{"compound": "In3Ga5P2As6", "space_group": "R3m", "system": "+2.4% shear strain between [1-100] and [0001]", "method": "GW (G0W0@r2SCAN)", "computed band gap E_g [eV]": 0.77}
{"compound": "NbRuRhGa", "space_group": "F-43m", "method": "HISS", "computed band gap E_g [eV]": 0.00}
{"compound": "Pt2PdGe", "space_group": "Fmmm", "system": "on the lattice of Pt2NiGe", "method": "HSE06", "computed band gap E_g [eV]": 0.00}
{"compound": "Pt2Cu2AsPS4", "space_group": "Cm", "system": "at 12 GPa", "method": "HSE06", "computed band gap E_g [eV]": 0.76}
{"compound": "Cs2SF4Cl2", "space_group": "I4/m", "method": "SG4", "computed band gap E_g [eV]": 2.23}
{"compound": "Cd3ZnSTe3", "space_group": "P3m1", "method": "HISS+SOC", "computed band gap E_g [eV]": 1.19}
{"compound": "SrMg4Ge3", "space_group": "P4/mmm", "method": "r²SCAN", "computed band gap E_g [eV]": 0.00}
{"compound": "TiMoPtAl5", "space_group": "Pmm2", "method": "AM05", "computed band gap E_g [eV]": 0.00}
{"compound": "ZrGeO4", "space_group": "I41/a", "system": "-0.75% biaxial strain in the (001) plane", "method": "HSE06", "computed band gap E_g [eV]": 5.90}
{"compound": "Hf2SnS4Se2", "space_group": "P-3m1", "method": "DD-r2SCANH", "computed band gap E_g [eV]": 1.50}
{"compound": "Sc2CdO4", "space_group": "R3m", "method": "SCAN", "computed band gap E_g [eV]": 2.63}
{"compound": "RuCu2Ag", "space_group": "F-43m", "method": "HSE06", "computed band gap E_g [eV]": 0.00}
{"compound": "Ce3AlN", "space_group": "Pm-3m", "method": "HSE06", "computed band gap E_g [eV]": 0.00}
{"compound": "Ti2PtCuAl4", "space_group": "Amm2", "method": "optB86b-vdW", "computed band gap E_g [eV]": 0.00}
{"compound": "WMoSi4C6", "space_group": "P3m1", "method": "HSE06", "computed band gap E_g [eV]": 0.00}
{"compound": "NaIn3P2Se2", "space_group": "P-4m2", "method": "PBEsol", "computed band gap E_g [eV]": 0.69}
{"compound": "Mg4LaZn3", "space_group": "P4/mmm", "method": "r²SCAN", "computed band gap E_g [eV]": 0.00}
{"compound": "HfPd2Te6", "space_group": "R-3", "method": "WC", "computed band gap E_g [eV]": 0.00}
{"compound": "LiS", "space_group": "P-1", "method": "AM05", "computed band gap E_g [eV]": 1.58}
{"compound": "hexagonal Al4SiC4", "method": "HSE06", "computed band gap E_g [eV]": 1.93, "experimental value": "band gap = 2.5 eV (hexagonal wurtzite-type Al4SiC4, phase modulated spectroscopic ellipsometry)"}
{"compound": "MgZrN2", "space_group": "R-3m", "system": "-1% biaxial strain in the (0001) plane", "method": "GW (G0W0@r2SCAN)", "computed band gap E_g [eV]": 1.76}
{"compound": "InSbO4", "space_group": "I41/amd", "system": "on the lattice of InPO4", "method": "HSE06", "computed band gap E_g [eV]": 3.76}
{"compound": "Mg2RhAlIn2", "space_group": "C2/m", "method": "r²SCAN", "computed band gap E_g [eV]": 0.00}
{"compound": "V3Ag4", "space_group": "P6/mmm", "method": "r2SCAN+SOC", "computed band gap E_g [eV]": 0.00}